Relaxed structures from a DFT study of Au on Ga's site in GaAs (F-43m); neutral

They can include metastable forms, forms that only their symmetry keeps from distorting, and reference structures, such as a clean host or a free molecule. Many lattices were held, and may come from another functional.

A supercell with the defect (32 As, 1 Au and 31 Ga atoms, net moment 2 μB), relaxed in r2SCAN:
64
Lattice="0 11.3437 0 -11.3437 0 0 0 0 11.3437" pbc="T T T"
Ga -5.672 0.003 0
Au 0 0.002 0
Ga -8.505 2.841 0.007
Ga -5.672 5.674 0
Ga 0 5.675 0
Ga -2.839 8.507 0.007
As -9.898 1.449 1.446
As -4.249 1.419 1.416
As -7.082 4.264 1.423
As -1.416 4.252 1.416
As -9.928 7.097 1.416
As -4.262 7.084 1.423
As -7.095 9.93 1.416
As -1.447 9.899 1.446
Ga -8.505 0.01 2.839
Ga -11.336 2.841 2.838
Ga -5.669 2.836 2.834
Ga -8.51 5.677 2.834
Ga -2.834 5.671 2.834
Ga -5.675 8.512 2.834
Ga -0.008 8.507 2.839
Ga -2.839 11.338 2.839
As -1.416 1.419 4.249
As -9.928 9.93 4.249
As -7.082 1.425 4.262
As -9.921 4.264 4.262
As -4.254 4.256 4.253
As -7.091 7.093 4.253
As -1.423 7.084 4.262
As -4.262 9.923 4.262
Ga -5.672 0.002 5.672
Ga 0 0.003 5.672
Ga -8.51 2.836 5.675
Ga -2.834 2.836 5.669
Ga -5.672 5.675 5.672
Ga 0 5.674 5.672
Ga -8.51 8.512 5.669
Ga -2.834 8.512 5.675
As -9.928 1.419 7.094
As -4.262 1.425 7.082
As -7.091 4.256 7.09
As -1.423 4.264 7.082
As -9.921 7.084 7.082
As -4.253 7.093 7.09
As -7.082 9.923 7.082
As -1.416 9.93 7.094
Ga -2.839 0.01 8.505
Ga -5.675 2.836 8.509
Ga -0.008 2.841 8.505
Ga -8.51 5.671 8.51
Ga -2.834 5.677 8.509
Ga -11.336 8.507 8.505
Ga -5.669 8.512 8.51
Ga -8.505 11.338 8.505
As -7.095 1.419 9.927
As -1.446 1.449 9.897
As -9.928 4.252 9.928
As -4.262 4.264 9.921
As -7.082 7.084 9.921
As -1.416 7.097 9.927
As -9.898 9.9 9.897
As -4.25 9.93 9.928
Ga -2.839 2.841 11.336
Ga -8.505 8.507 11.336

A supercell with the defect (108 As, 1 Au and 107 Ga atoms, net moment 2 μB), relaxed in r2SCAN:
216
Lattice="0 17.0155 0 -17.0155 0 0 0 0 17.0155" pbc="T T T"
Ga -5.666 -0.001 0.001
Ga -5.67 5.672 0.004
Ga -8.509 8.506 0.004
Ga -2.834 8.51 0
Ga -11.343 11.345 0.004
Ga -5.687 11.329 0.005
Ga -0.001 11.35 0.001
Ga -8.506 14.182 0
Ga -2.857 14.159 0.041
Au -0.045 16.971 0.045
As -9.924 1.418 1.416
As -4.24 1.406 1.42
As -15.558 1.457 1.399
As -12.741 4.274 1.418
As -7.086 4.251 1.418
As -1.414 4.252 1.414
As -15.597 7.091 1.416
As -9.922 7.094 1.42
As -4.252 7.09 1.418
As -12.765 9.929 1.418
As -7.1 9.916 1.423
As -1.42 9.928 1.42
As -4.283 12.732 1.429
As -15.61 12.775 1.42
As -9.926 12.763 1.418
As -12.763 15.602 1.414
As -7.087 15.596 1.42
As -1.471 15.545 1.471
Ga -14.192 0.002 2.824
Ga -8.506 0 2.834
Ga -17.013 2.824 2.824
Ga -11.342 2.837 2.832
Ga -5.664 2.828 2.831
Ga -14.178 5.673 2.832
Ga -8.506 5.67 2.835
Ga -2.834 5.669 2.834
Ga -11.346 8.509 2.835
Ga -5.675 8.503 2.839
Ga 0 8.51 2.834
Ga -8.513 11.341 2.839
Ga -2.844 11.336 2.844
Ga -14.187 11.352 2.831
Ga -11.347 14.182 2.834
Ga -5.679 14.171 2.844
Ga -0.041 14.159 2.857
Ga -2.857 16.974 2.857
As -1.42 1.405 4.24
As -15.61 15.595 4.24
As -12.761 1.421 4.253
As -7.087 1.416 4.253
As -4.251 4.25 4.251
As -15.595 4.254 4.253
As -9.924 4.254 4.254
As -12.762 7.091 4.254
As -7.091 7.085 4.256
As -1.418 7.09 4.252
As -15.6 9.928 4.253
As -9.93 9.924 4.256
As -4.26 9.916 4.26
As -1.429 12.732 4.283
As -12.766 12.765 4.251
As -7.099 12.755 4.26
As -9.926 15.597 4.252
As -4.283 15.586 4.283
Ga -0.001 -0.001 5.666
Ga -14.181 2.835 5.671
Ga -8.505 2.834 5.668
Ga -2.831 2.828 5.664
Ga -11.344 5.672 5.669
Ga -5.671 5.667 5.671
Ga -0.004 5.672 5.67
Ga -14.182 8.511 5.668
Ga -8.509 8.506 5.672
Ga -2.839 8.503 5.675
Ga -11.349 11.345 5.671
Ga -5.675 11.34 5.675
Ga -0.005 11.329 5.687
Ga -14.187 14.185 5.664
Ga -8.513 14.177 5.675
Ga -2.844 14.171 5.679
Ga -11.343 17.012 5.67
Ga -5.687 17.01 5.687
As -15.599 1.416 7.088
As -9.924 1.419 7.088
As -4.253 1.416 7.087
As -12.76 4.255 7.087
As -7.089 4.252 7.089
As -1.418 4.251 7.086
As -15.596 7.092 7.088
As -9.927 7.089 7.09
As -4.256 7.085 7.091
As -12.764 9.926 7.089
As -7.093 9.923 7.093
As -1.423 9.916 7.1
As -15.6 12.762 7.087
As -9.93 12.76 7.091
As -4.26 12.755 7.099
As -12.765 15.598 7.086
As -7.1 15.593 7.1
As -1.42 15.596 7.087
Ga -14.179 0.002 8.506
Ga -2.834 0 8.506
Ga -17.013 2.837 8.506
Ga -11.342 2.837 8.504
Ga -5.668 2.834 8.505
Ga -14.178 5.674 8.504
Ga -8.506 5.671 8.506
Ga -2.835 5.67 8.506
Ga -11.345 8.509 8.506
Ga -5.672 8.506 8.509
Ga -0.003 8.506 8.509
Ga -14.182 11.348 8.505
Ga -8.509 11.343 8.509
Ga -2.839 11.341 8.513
Ga -11.346 14.181 8.506
Ga -5.675 14.177 8.513
Ga 0 14.182 8.506
Ga -8.509 17.012 8.509
As -12.758 1.421 9.92
As -7.088 1.419 9.924
As -1.416 1.418 9.924
As -15.595 4.258 9.92
As -9.924 4.255 9.924
As -4.254 4.254 9.924
As -12.761 7.092 9.924
As -7.09 7.089 9.927
As -1.42 7.094 9.922
As -15.596 9.928 9.924
As -9.927 9.926 9.927
As -4.256 9.924 9.93
As -12.762 12.761 9.924
As -7.091 12.76 9.93
As -1.418 12.763 9.926
As -15.597 15.599 9.924
As -9.922 15.596 9.922
As -4.252 15.597 9.926
Ga -17.01 0.006 11.346
Ga -11.332 0.004 11.332
Ga -14.175 2.841 11.337
Ga -8.504 2.837 11.342
Ga -2.832 2.837 11.342
Ga -17.011 5.684 11.332
Ga -11.342 5.674 11.342
Ga -5.669 5.672 11.344
Ga -14.178 8.512 11.342
Ga -8.506 8.509 11.345
Ga -2.835 8.509 11.346
Ga -11.344 11.346 11.344
Ga -5.671 11.345 11.349
Ga -0.004 11.345 11.343
Ga -14.178 14.183 11.342
Ga -8.506 14.181 11.346
Ga -2.834 14.182 11.347
Ga -5.67 17.012 11.343
As -1.418 4.274 12.741
As -12.741 15.598 12.741
As -15.589 1.427 12.755
As -9.92 1.421 12.758
As -4.253 1.421 12.761
As -12.758 4.258 12.758
As -7.087 4.255 12.76
As -15.595 7.095 12.758
As -9.924 7.092 12.761
As -4.254 7.091 12.762
As -12.76 9.928 12.76
As -7.089 9.926 12.764
As -1.418 9.929 12.765
As -15.595 12.763 12.761
As -9.924 12.761 12.762
As -4.251 12.765 12.766
As -7.086 15.598 12.765
As -1.414 15.602 12.763
Ga -14.158 0.003 14.158
Ga -8.506 0.002 14.179
Ga -2.824 0.002 14.192
Ga -11.337 2.841 14.175
Ga -5.671 2.835 14.181
Ga -17.012 2.857 14.158
Ga -14.175 5.679 14.175
Ga -8.504 5.674 14.178
Ga -2.832 5.673 14.178
Ga -17.013 8.509 14.179
Ga -11.342 8.512 14.178
Ga -5.668 8.511 14.182
Ga -14.181 11.345 14.181
Ga -8.505 11.348 14.182
Ga -2.831 11.352 14.187
Ga -17.013 14.191 14.192
Ga -11.342 14.183 14.178
Ga -5.664 14.185 14.187
As -12.755 1.427 15.589
As -7.088 1.416 15.599
As -1.399 1.458 15.558
As -15.589 4.261 15.589
As -9.92 4.258 15.595
As -4.253 4.254 15.595
As -12.758 7.095 15.595
As -7.088 7.092 15.596
As -1.416 7.091 15.597
As -15.599 9.928 15.599
As -9.924 9.928 15.596
As -4.253 9.928 15.6
As -12.761 12.763 15.595
As -7.087 12.762 15.6
As -1.42 12.775 15.61
As -15.558 15.616 15.558
As -9.924 15.599 15.597
As -4.24 15.595 15.61
Ga -11.346 0.006 17.01
Ga -8.506 2.837 17.013
Ga -2.824 2.824 17.013
Ga -14.158 2.857 17.012
Ga -17.01 5.67 17.01
Ga -11.332 5.684 17.011
Ga -14.179 8.509 17.013
Ga -14.192 14.191 17.013

A supercell with the defect (32 As, 1 Au and 31 Ga atoms, net moment 2 μB), relaxed in HSE06 with r2SCAN's correction to the forces for the k-mesh:
64
Lattice="0 11.3332 0 -11.3332 0 0 0 0 11.3332" pbc="T T T"
Ga -5.666 0 0.001
Ga -8.493 2.841 0.002
Ga -5.667 5.666 -0.001
Ga -0.001 5.668 0.001
Ga -2.839 8.494 0.01
Au -0.004 11.33 0.004
As -4.246 1.414 1.416
As -9.882 1.452 1.444
As -1.415 4.248 1.415
As -7.075 4.258 1.421
As -9.919 7.088 1.416
As -4.26 7.074 1.422
As -7.086 9.918 1.415
As -1.45 9.883 1.45
Ga -8.497 0.002 2.837
Ga -11.331 2.836 2.836
Ga -5.663 2.831 2.832
Ga -8.502 5.67 2.831
Ga -2.833 5.663 2.833
Ga -5.67 8.5 2.833
Ga -0.01 8.495 2.839
Ga -2.839 11.323 2.839
As -1.416 1.414 4.246
As -7.085 7.084 4.25
As -9.92 9.918 4.246
As -7.076 1.422 4.256
As -4.25 4.249 4.25
As -9.911 4.257 4.256
As -1.422 7.074 4.259
As -4.259 9.911 4.259
Ga -5.667 0.001 5.667
Ga -0.001 0 5.666
Ga -8.501 2.832 5.668
Ga -2.832 2.831 5.663
Ga -5.667 5.667 5.667
Ga 0.001 5.666 5.667
Ga -8.502 8.502 5.663
Ga -2.833 8.5 5.67
As -9.917 1.416 7.084
As -4.255 1.422 7.076
As -7.083 4.25 7.083
As -1.421 4.258 7.075
As -9.911 7.077 7.076
As -4.25 7.084 7.085
As -7.075 9.912 7.075
As -1.415 9.918 7.086
Ga -2.836 0.002 8.497
Ga -5.668 2.832 8.501
Ga -0.002 2.841 8.493
Ga -8.501 5.665 8.501
Ga -2.831 5.67 8.502
Ga -11.331 8.497 8.497
Ga -5.663 8.502 8.502
Ga -8.493 11.331 8.493
As -7.084 1.416 9.917
As -1.444 1.452 9.882
As -9.917 4.249 9.917
As -4.255 4.257 9.911
As -7.076 7.077 9.911
As -1.416 7.088 9.919
As -9.882 9.889 9.882
As -4.246 9.918 9.92
Ga -2.836 2.836 11.331
Ga -8.497 8.496 11.331

A supercell with the defect (32 As, 1 Au and 31 Ga atoms, net moment 2 μB), relaxed in PBEsol with r2SCAN's correction to the forces for the k-mesh:
64
Lattice="0 11.3667 0 -11.3667 0 0 0 0 11.3667" pbc="T T T"
Ga -5.685 0 0
Ga -8.533 2.834 0.021
Ga -5.683 5.684 0.004
Ga 0 5.682 0
Ga -2.837 8.53 0.005
As -4.257 1.422 1.417
As -7.097 4.269 1.425
As -1.417 4.256 1.417
As -9.945 7.109 1.417
As -4.263 7.103 1.422
As -7.111 9.95 1.417
As -1.424 9.942 1.424
As -9.934 1.433 1.451
Ga -8.521 0.014 2.848
Ga -11.353 2.846 2.848
Ga -5.682 2.84 2.842
Ga -8.527 5.685 2.842
Ga -2.837 5.682 2.837
Ga -5.685 8.529 2.837
Ga -0.005 8.53 2.837
Ga -2.837 11.362 2.837
As -7.094 1.428 4.275
As -1.417 1.422 4.257
As -9.939 4.272 4.275
As -4.259 4.266 4.259
As -7.101 7.108 4.259
As -1.421 7.103 4.263
As -4.263 9.945 4.263
As -9.945 9.95 4.257
Ga 0 0 5.685
Ga -8.531 2.835 5.693
Ga -2.842 2.84 5.681
Ga -5.685 5.683 5.684
Ga -0.004 5.684 5.683
Ga -8.527 8.525 5.681
Ga -2.837 8.529 5.684
Ga -5.682 11.363 5.683
As -9.951 1.416 7.117
As -4.275 1.428 7.094
As -7.105 4.262 7.105
As -1.426 4.269 7.097
As -9.939 7.092 7.094
As -4.259 7.108 7.101
As -7.097 9.941 7.097
As -1.417 9.95 7.111
Ga -2.848 0.014 8.521
Ga -5.693 2.835 8.531
Ga -0.021 2.835 8.532
Ga -8.531 5.673 8.531
Ga -2.842 5.685 8.527
Ga -11.352 8.518 8.52
Ga -5.681 8.525 8.527
Ga -8.532 11.346 8.532
As -1.451 1.433 9.934
As -4.275 4.272 9.939
As -7.094 7.092 9.939
As -1.417 7.11 9.945
As -9.933 9.915 9.933
As -4.258 9.95 9.945
As -7.117 1.416 9.951
As -9.951 4.25 9.951
Au -11.352 0.014 11.352
Ga -2.848 2.846 11.353
Ga -8.52 8.518 11.352
